BaGe3Se4 (space group Pm), Se-site Te (site 4 of 4), 1 in 16
functional: PBEsol
remark: doubtful: the cells may differ in a second way, such as a distortion that only some of them made, so their differences needn't come from the stated change
theoretical maximum gap around the Fermi energy: 0.542 eV
theoretical HOMO-LUMO energy gap ΔEHL: 0.542 eV

K3Na3Bi2 (space group P3m1), (11-20) surface, 5.6 Å film
functional: PBEsol
VBM depth below vacuum: 2.6 eV

HfS3 (space group P21/m)
functional: r2SCAN+D3(BJ)
unit cell dimension a: 5.096 Å
b-axis length: 3.594 Å
unit-cell edge length c: 8.976 Å
cell angle beta (conventional cell): 97.33 deg
measured: a = 5.114, b = 3.608, c = 8.974 Å (monoclinic ZrSe3-type, powder XRD, on the paper's own axes)

MoNiPdPt (space group P4mm)
functional: EAM (force field)
remark: doubtful: it relaxed to a cell whose proportions differ from the given one's by over 8%
average volume per atom: 14 Å^3/atom

Ta2Mo2S3Se5 (space group P3m1), neutral Se vacancy (site 1 of 5), 48-atom cell, from the pure elements
functional: r2SCAN+rVV10
energy of formation: 3.3 eV

AsIn2P (space group Pmn21), (100)-oriented surface, 6.3 Å film
functional: HISS
theoretical Eg: 1.3 eV

MgHg3S3Se (space group R3m), neutral Mg-on-Hg antisite (next to 3 S and 1 Se), 32-atom cell
functional: MS0
theoretical HOMO-LUMO energy gap ΔEHL: 0.033 eV

Ga3Ge2RuSc3 (space group P31m)
functional: optB88-vdW
D(E) averaged from about 0.4 eV below to about 0.4 eV above EF: 0.342 states/eV per atom

Co3Fe5Pd2 (space group P4/mmm)
functional: PET-OMat-S (machine-learned potential)
incompressibility: 168 GPa

GaMg (space group P-1), Ga-site Cd, 1 in 16
functional: LDA
D(E) averaged from about 0.4 eV below to about 0.4 eV above EF: 0.325 states/eV per atom

As2FeHf2NiZr2 (space group Pm)
functional: PET-OMat-S (machine-learned potential)
E_mix (ref. Zr4FeNiAs2 and Hf4FeNiAs2, both Pm): 3.668 meV per atom

Cu3AsS4 (space group Pmn21), Bi substituting for As, 1 in 4
functional: HSE06
theoretical maximum gap around the Fermi energy: 1.076 eV
theoretical HOMO-LUMO energy gap ΔEHL: 0.115 eV
measured: undoped Cu3AsS4 (enargite, Pmn21): band gap 1.3 eV

MgSc2Ni (space group P4/mmm), (110) surface, 4.5 Å film
functional: LDA
theoretical Eg: 0.0 eV

Bi2O6PdSr (space group R3), Pd-site Ag, 1 in 4
functional: MACE-MPA-0 (machine-learned potential)
substitutional energy: 0.6 eV

Co8P8Te5Se3 (space group P1)
functional: HSE06
average volume per atom: 16 Å^3/atom

AlLaSi2 (space group P-3m1), (11-20)-oriented surface, 10.4 Å film
functional: HISS+SOC
D(E) averaged from about 0.2 eV below to about 0.2 eV above EF: 0.260 states/eV per atom

AlB4P3As2 (space group R3m)
functional: GFN1-xTB (tight binding)
theoretical maximum gap around the Fermi energy: 0.474 eV
theoretical HOMO-LUMO energy gap ΔEHL: 0.474 eV

HfS6TaZr (space group P3m1), Ta-site Bi, 1 in 4
functional: r2SCAN+rVV10
D(E) averaged from about 0.4 eV below to about 0.4 eV above EF: 0.194 states/eV per atom

Co2Nb3RuSi3 (space group Amm2)
functional: mBEEF
remark: doubtful: it includes the strain energy of another functional's geometry
formation enthalpy: -0.6 eV atom⁻¹

AlTa2 (space group I41/amd), Ta-site Ti (next to 6 Al and 6 Ta), 1 in 16
functional: TM
D(E) averaged from about 0.4 eV below to about 0.4 eV above EF: 0.542 states/eV per atom

MgPd3Y2 (space group P4/mmm)
functional: LDA
average volume per atom: 19 Å^3/atom

Cs2F5OSb (space group I4mm), (100)-oriented surface, 9.5 Å film
functional: r²SCAN
CBM depth below vacuum: 2.4 eV

Al3GaP3Sb (space group Amm2)
functional: PBEsol
theoretical Eg: 0.3 eV

K6O2Se (space group P-31m)
functional: r2SCAN+D3(BJ)-ATM
theoretical Eg: 1.2 eV

LaPdCd (space group P-62m), (10-10) surface, 19.8 Å film
functional: r2SCAN+D3(BJ)-ATM+SOC
D(E) averaged from about 0.2 eV below to about 0.2 eV above EF: 0.717 states/eV per atom

Ga3S4Tl (space group I422)
functional: PBEsol
formation enthalpy: -0.5 eV atom⁻¹

Al2In4NP5 (space group Pm), P-site Si (site 4 of 5), 1 in 10
functional: SCAN+rVV10
remark: doubtful: it includes the strain energy of another functional's geometry
substitutional energy: 2.0 eV

C2Ge3Sn (space group P3m1), (11-20)-oriented surface, 7.2 Å film
functional: r2SCAN+D3(BJ)+SOC
remark: doubtful: it includes the strain energy of another functional's geometry
surface energy γ: 1.1 J m-2

Hf2S3TaTe3, Te-site P (site 2 of 3) in a sheet, 1 in 9
functional: HSE06
work function: 4.8 eV

Fe6In2PbSn3 (space group Imm2)
functional: HSE06
remark: not the ground state
average volume per atom: 20 Å^3/atom

BeCd2O3 (space group Cmc21), Cd-site Zn, 1 in 16
functional: r2SCAN+SOC
remark: doubtful: it includes the strain energy of another functional's geometry
substitutional energy: -0.7 eV

AuCNb2 (space group R-3m), neutral Au vacancy, 28-atom cell, from the pure elements
functional: WC
remark: doubtful: it includes the strain energy of another functional's geometry
energy of formation: 2.4 eV